Calculated properties

Sc2AlP3 (scandium aluminum phosphide) (space group P-6m2, #187) by DFT (PBEsol) → theoretical density 3.260 g/cc, average nearest-neighbor distance 2.600 Å, a 3.647 Å, length of lattice vector c 9.279 Å, average P-site bond length (6 nearest neighbors) 2.613 Å
MoTe4Br, sheet, +2% uniaxial strain in its plane, at right angles to a shortest lattice vector by HSE06@PBE → computed minimum vertical band gap 1.651 eV
Ge2ScSbTe5 (space group Cm) by r2SCAN meta-GGA → average volume per atom 30.9 A^3/atom
LaTaO4 (lanthanum tantalum oxide) (space group P-4m2, #115) by r2SCAN meta-GGA → ΔE_f -3.15 eV/atom
CdMgBr4, sheet by HSE06 hybrid DFT → conduction band minimum below the vacuum level 3.46 eV
InGa3P4 (indium gallium phosphide) (space group Cm, #8), +1.2% biaxial strain parallel to (100) by DFT (PBEsol) → a 12.94 Å, b-axis lattice constant 3.963 Å, length of lattice vector c 6.883 Å, theoretical density 4.282 g/cc, average nearest-neighbor distance 2.379 Å, minimum first-shell distance around P 2.344 Å
FeNiP (iron nickel phosphide) (space group Pm, #6), +2% biaxial strain parallel to (010) by DFT (PBE) → a 5.916 Å, b-axis lattice constant 3.312 Å, length of lattice vector c 5.948 Å, theoretical density 7.167 g/cc, average nearest-neighbor distance 2.258 Å, minimum first-shell distance around Fe 2.181 Å
Na2Mn3P2Cl2 (space group C2/c, #15) by PET-OMat-S (machine-learned potential) → average volume per atom 19.6 A^3/atom
Ga3BP4 (space group R3m, #160) by MACE-MPA-0+D3(BJ) (machine-learned potential) (remark: without LO-TO splitting) → maximum zone-center phonon frequency (no LO-TO splitting) 572 cm^-1
SnTiS4 (tin titanium sulfide) (space group P3m1, #156) by PET-MAD-S 1.6+D3(BJ) (machine-learned potential) → ΔE_f -1.07 eV/atom
HfTi3O8 (space group Pm), +1% biaxial strain in the (001) plane by HSEsol → computed bandgap 4.36 eV
chalcopyrite CuGaS2 (space group I-42d, #122) by DFT (PBE) (remark: doubtful) → computed bandgap 0.58 eV [experiment: band gap = 2.48 eV (chalcopyrite, polycrystal, 300 K, direct, photoacoustic spectroscopy)]
TiWO5 (titanium tungsten oxide) (space group I4mm, #107), under 6 GPa pressure by PET-MAD-S 1.6+D3(BJ) (machine-learned potential) → average volume per atom 16.4 A^3/atom
GdGaAl4 intermetallic (space group P6322, #182) by PBE+U → net magnetic moment μ 0.00 μ_B/atom
Nb2Se5 (niobium selenide) (space group I4/mmm, #139), under 6 GPa pressure by DFT (PBEsol) → theoretical density 5.626 g/cc, average nearest-neighbor distance 2.470 Å, minimum first-shell distance around Se 2.459 Å, longest Se bond length in the first coordination shell 2.542 Å, relative volume change -37.13 %
rock-salt HfN (space group Fm-3m, #225) by DFT (PBEsol) → theoretical density 14.06 g/cc, average nearest-neighbor distance 2.249 Å, a 4.497 Å, average Hf-site bond length (6 nearest neighbors) 2.249 Å [experiment: density = 13.8 g/cm³ (NaCl type, X-ray density), a = 4.527 Å (powder X-ray diffraction)]